{"compound": "orthorhombic BaRh2GeAs", "space_group": "Fmm2", "method": "r²SCAN+SOC", "volume [Å³ per atom]": 21.6}
{"compound": "orthorhombic ZnGa2PbN4", "space_group": "Pmm2", "method": "hybrid DFT (HSE06)", "calculated smallest direct gap [eV]": 0.399}
{"compound": "monoclinic AlBN2", "space_group": "Pm", "system": "+2% uniaxial strain along [100], other dimensions held", "method": "r²SCAN+rVV10", "energy relative to the unstrained cell [meV/atom]": 2.980, "uniaxial stress, positive in tension [GPa]": 4.957}
{"compound": "tetragonal CaAuZn2Si", "space_group": "I4mm", "system": "-1.2% uniaxial strain along [100]", "method": "HISS", "calculated band gap [eV]": 0.00}
{"compound": "CeTeH", "space_group": "P63/mmc", "method": "DFT (r2SCAN)", "largest spin moment on one atom [μB]": 0.936}
{"compound": "trigonal MgCd2Te3", "space_group": "P3m1", "method": "DFT (r2SCAN)", "volume [Å³ per atom]": 34.8}
{"compound": "rhombohedral Ga5N2As3", "space_group": "R3m", "system": "at 12 GPa", "method": "DFT (r2SCAN)", "lattice constant a [Å]": 3.557, "lattice constant c [Å]": 44.24, "density [g/cm³]": 6.181, "mean distance to the nearest neighbour [Å]": 2.114, "shortest distance from Ga to its first shell of neighbours [Å]": 1.903, "longest distance from Ga to its first shell of neighbours [Å]": 2.356}
{"compound": "tetragonal AuAlS2", "space_group": "I4/mcm", "system": "on the lattice of InAlS2", "method": "DFT (r2SCAN)", "density of states within about 0.2 eV of the Fermi level [states/eV per atom]": 0.164}
{"compound": "Cs2TaOBr5", "space_group": "I4mm", "method": "TM", "volume [Å³ per atom]": 32.7}
{"compound": "tetragonal GeMg4SeTe4", "space_group": "I4/mmm", "system": "at 4 GPa", "method": "DFT (r2SCAN)", "volume [Å³ per atom]": 23.8}
{"compound": "vacancy-ordered double perovskite rubidium hexachlorostannate(IV)", "system": "+1% uniaxial strain along [001]", "method": "r²SCAN+D3(BJ)", "energy relative to the unstrained cell [meV/atom]": 0.150, "uniaxial stress, positive in tension [GPa]": 0.178}
{"compound": "tetragonal Ca2AuPd", "space_group": "P4/mmm", "method": "hybrid DFT (HSE06)", "volume [Å³ per atom]": 23.3}
{"compound": "tetragonal YNbO4 (yttrium orthoniobate)", "space_group": "I41/amd", "system": "+1.5% shear strain between [100] and [001]", "method": "hybrid DFT (HSE06)", "calculated smallest direct gap [eV]": 5.649, "lab value": "YNbO4 (C2/c): optical gap 4.4 eV (at an unstated temperature, from Tauc plots of transmittance, on a single crystal)"}
{"compound": "tetragonal Pd5GeP", "space_group": "P4/mmm", "method": "HSEsol", "calculated band gap [eV]": 0.00}
{"compound": "trigonal CsZnBiBr6", "space_group": "P312", "system": "on the lattice of CsCdBiBr6", "method": "hybrid DFT (HSE06)", "calculated band gap [eV]": 4.18}
{"compound": "VRuIrPt", "space_group": "Pmmm", "method": "MACE-MPA-0 (machine-learned potential)", "volume [Å³ per atom]": 14.3}